First-principles data

O<sub>3</sub>SbTi (P4mm) / GGA-PBEsol / ΔH<sub>f</sub>: -2.01 eV atom⁻¹
NaSb (P4/mmm) / r²SCAN / atomic volume: 25.7 A^3/atom [measured: NaSb (P21/c): volume = 29.80 Å³/atom (diffraction)]
N<sub>3</sub>Nb<sub>2</sub>Ta (Immm) / r2SCAN+rVV10 / DOS within ~0.2 eV of E<sub>F</sub>: 0.449 states/eV per atom
NbS<sub>7</sub>SeW<sub>3</sub> (P3m1) / r2SCAN+D3(BJ) / atomic volume: 18.6 A^3/atom
CoIrMn<sub>6</sub>N<sub>2</sub> (Fm-3m) / GGA-PBE / DOS within ~0.2 eV of E<sub>F</sub>: 1.218 states/eV per atom / spin polarisation of the electronic states near the Fermi level: 5.61 %
Ta (Fm-3m) / r²SCAN (remark: doubtful: the cell is unstable against strain in DFT) / elastic modulus C<sub>11</sub>: 128.3 GPa / elastic modulus C<sub>12</sub>: 234.7 GPa / elastic modulus C<sub>44</sub>: 83.17 GPa
cubic O<sub>3</sub>SrTi, (001) plane strained biaxially by +1.5% / LDA / atomic volume: 11.8 A^3/atom [measured: unstrained O3SrTi (Pm-3m): volume = 11.91 Å³/atom (diffraction)]
AlNi (R-3m) / GGA-PBEsol / unit-cell parameter a: 2.701 angstrom / lattice constant c: 11.58 angstrom / crystal density: 5.833 g/cm3 / average nearest-neighbour interatomic distance: 2.482 angstrom / shortest Al nearest-neighbour distance: 2.482 angstrom / longest center-to-vertex distance in the Al coordination polyhedron: 2.701 angstrom [measured: AlNi (Pm-3m): density = 5.86 g/cm³]